First-principles data

Sb₄Te₄SeS [R3̄m, No. 166] by r2SCAN+rVV10 => cell volume per atom 30.7 Å^3/atom
AgBa₂LiB₂S₆ [P2₁/c, No. 14] by HSE06 => cell volume per atom 24.0 Å^3/atom
NaF₂ [I4/mmm, No. 139] by r2SCAN => cell volume per atom 12.2 Å^3/atom
YCa₃B₈O₁₅N [P6₃, No. 173] by r2SCAN => cell volume per atom 8.9 Å^3/atom
MgGa2SnN4 [I-42m] by r2SCAN => cell volume per atom 12.6 Å^3/atom
MoSm₆O₁₂ [R3̄, No. 148] by r2SCAN => cell volume per atom 14.5 Å^3/atom
O3-NiO₂ by r2SCAN+U => cell volume per atom 10.3 Å^3/atom
HfO₂ [P4₂/nmc, No. 137] by PBEsol => cell volume per atom 10.9 Å^3/atom [experiment: HfO2 (P21/c): volume 11.53 Å³/atom (diffraction)]
Ti₂BiAgO₆ [R3, No. 146] by r2SCAN => cell volume per atom 11.9 Å^3/atom
WMoSe3S [Pmn21] by r2SCAN+rVV10 => cell volume per atom 20.0 Å^3/atom
Ga₄MnZnS₈ [P4̄, No. 81] by r2SCAN => cell volume per atom 21.4 Å^3/atom
GeOF₂ [Pna2₁, No. 33] by r2SCAN => cell volume per atom 15.1 Å^3/atom
Pt₂SrGe₂ [P2₁/c, No. 14] by r2SCAN => cell volume per atom 19.7 Å^3/atom
GaAl2Si2As3 [P63mc] by r2SCAN+rVV10 => cell volume per atom 22.0 Å^3/atom
In3Sn3Sb2 [P-4m2] by r2SCAN => cell volume per atom 35.4 Å^3/atom
Nb₄C₃Cl₂ [P3̄m1, No. 164] by r2SCAN+rVV10 => cell volume per atom 14.1 Å^3/atom